Simulation summary

compound; space group; case; method; remark; result; experimental value
Na3SbS4; I-42m; -; HSE; -; atomic volume 28.9 Å³/atom; Na3SbS4 (P-421c): volume 23.39 Å³/atom (diffraction)
Ba4PdH2F6; I4/mmm; -; r²SCAN; -; atomic volume 19.2 Å³/atom; -
HgAl2O4; C2/m; -; an optimally tuned hybrid with spin-orbit coupling; -; calculated band gap 4.96 eV; -
ThAsTe; P4/nmm; spin polarization neglected; r2SCAN+rVV10; -; "mass density 8.81 g/cm³; crystal binding energy relative to isolated atoms 5.34 eV atom⁻¹; DOS(EF) 0.21 per eV per atom"; -
Li3BN2; P2_1/c; compare: elements; DFT-LDA; -; "V0 (LDA) 8.75 Å³/atom; energy of formation ΔEf (DFT-LDA) -1.025 eV atom⁻¹"; Li3BN2 (P42/mnm): volume 9.45 Å³/atom (diffraction), formation enthalpy -534.5 kJ/mol (high-temperature oxide melt drop solution calorimetry)
Zr2Ir6B; Fm-3m; -; r²SCAN; -; bulk modulus B0 291 GPa; -
Li2FeO3; R3; -; r2SCAN+U; -; "largest atomic magnetic moment 3.93 μ_B; net magnetization 0.00 T; energy of the lowest non-ferromagnetic order relative to the ferromagnetic state -3 meV per magnetic atom"; -
MnWCl7; C2/m; -; r2SCAN+rVV10; -; net spin moment 0.00 μB/atom; -
CsMnBr3; Pm-3m; -; r2SCAN+U; -; atomic volume 31.9 Å³/atom; CsMnBr3 (P63/mmc): volume 32.76 Å³/atom (diffraction)
β-SbO2; -; -; r2SCAN+rVV10; -; atomic volume 12.7 Å³/atom; volume 12.66 Å³/atom (diffraction)
Li2HgGeO4; I-42m; -; r2SCANh; -; calculated band gap 2.34 eV; -
K2HfI6; Fm-3m; -; PET-MAD, harmonic (on a structure that the potential relaxed and DFT didn't); -; "lowest Γ-point optical phonon frequency from a machine-learned potential (negative if imaginary) -41 cm^-1; maximum phonon frequency at Γ from a machine-learned interatomic potential (no NAC) 150 cm^-1; MLIP-predicted frequency of the softest cell-doubling mode (negative for an unstable mode) -40 cm^-1; wavenumber of the largest imaginary mode from a machine-learned force field (written as negative, 0 if absent) -41 cm^-1; highest phonon wavenumber calculated with a machine-learning force field 177 cm^-1"; -
Ra2BiI; Fd-3m; -; r2SCAN+rVV10; -; enthalpy of formation -1.47 eV atom⁻¹; -
SrB2C2; I4/mcm; -; r²SCAN; -; "mass density 3.73 g/cm³; energy above the lowest-energy combination of other phases -38 meV per atom; crystal binding energy relative to isolated atoms 6.26 eV atom⁻¹"; -
Ca2NiF7; C2/m; -; r2SCAN+U; -; enthalpy of formation -3.21 eV atom⁻¹; -
VOF; Pca2_1; -; r²SCAN; -; calculated band gap 0.13 eV; -
Na2CdSe2; P2/m; -; r²SCAN; -; clamped-ion permittivity ε∞ computed with the r2SCAN functional 4.93; -
NaSrN; P4_2/mmc; -; r²SCAN; -; enthalpy of formation -0.21 eV atom⁻¹; -
Lu2Co15Cu2; C2/m; -; r²SCAN; -; net spin moment 1.32 μB/atom; -
LuCo3Cu2; P6/mmm; -; r²SCAN; the magnetic order is undecided; "largest atomic magnetic moment 1.70 μ_B; net magnetization 0.62 T; unsigned degree of spin polarisation at EF 52 %; energy of the lowest non-ferromagnetic order relative to the ferromagnetic state 1 meV per magnetic atom"; -
BaRh2Zn; R-3m; compare: structure; GGA-PBE; -; "volume per atom (PBE) 19.60 Å³/atom; ΔEf (PBE) -0.279 eV atom⁻¹"; -
NaCdP; Pnma; -; HSE; -; net spin moment 0.00 μB/atom; -
pyrophanite (MnTiO3); R-3; -; r2SCAN+U; -; enthalpy of formation -2.84 eV atom⁻¹; formation enthalpy -2.81 eV/atom (298 K)
AgCdVO4; Cmcm; -; r²SCAN; -; net spin moment 0.00 μB/atom; -